How well do first-principles methods describe CsBrF6 (R-3)?

### Volume
| source | value | notes |
|---|---|---|
| experiment | 17.48 Å³/atom | diffraction |
| DFT (r2SCAN) | 17.95 Å³/atom | calculated |
| PET-MAD-S 1.6 (machine-learned potential) | 17.77 Å³/atom | calculated |
| vdW-DF-C09 | 16.78 Å³/atom | calculated |
| hybrid DFT (HSE06) | 19.15 Å³/atom | calculated |
| SevenNet-0 (machine-learned potential) | 18.77 Å³/atom | calculated |
| SevenNet-0+D3(BJ) (machine-learned potential) | 17.75 Å³/atom | calculated |
| PW91 | 18.83 Å³/atom | calculated |
| r2SCAN+rVV10 | 16.98 Å³/atom | calculated |
| PBE+D3(BJ) | 18.59 Å³/atom | calculated |
| HSE06+D3 | 18.09 Å³/atom | calculated |
| PET-OMat-S (machine-learned potential) | 19.57 Å³/atom | calculated |
| DFT (LDA) | 14.89 Å³/atom | calculated |
| SevenNet-l3i5 (machine-learned potential) | 18.85 Å³/atom | calculated |
| DFT-PBEsol | 18.27 Å³/atom | calculated |

### Lattice constant a
| source | value | notes |
|---|---|---|
| experiment | 7.799 Å | diffraction |
| DFT-PBEsol | 7.928 Å | calculated |
| hybrid DFT (HSE06) | 8.063 Å | calculated |

### Highest zone-center phonon (calculated without LO-TO splitting)
| source | value | notes |
|---|---|---|
| experiment | 562 cm⁻¹ | powder, Raman |
| DFT-PBEsol | 551.5 cm⁻¹ | calculated |
| SevenNet-l3i5 (machine-learned potential) | 534.9 cm⁻¹ | calculated |
| DFT (r2SCAN) | 558 cm⁻¹ | calculated |
| vdW-DF-C09 | 521.6 cm⁻¹ | calculated |

### Lattice constant c
| source | value | notes |
|---|---|---|
| experiment | 7.963 Å | diffraction |
| hybrid DFT (HSE06) | 8.165 Å | calculated |
| DFT-PBEsol | 7.981 Å | calculated |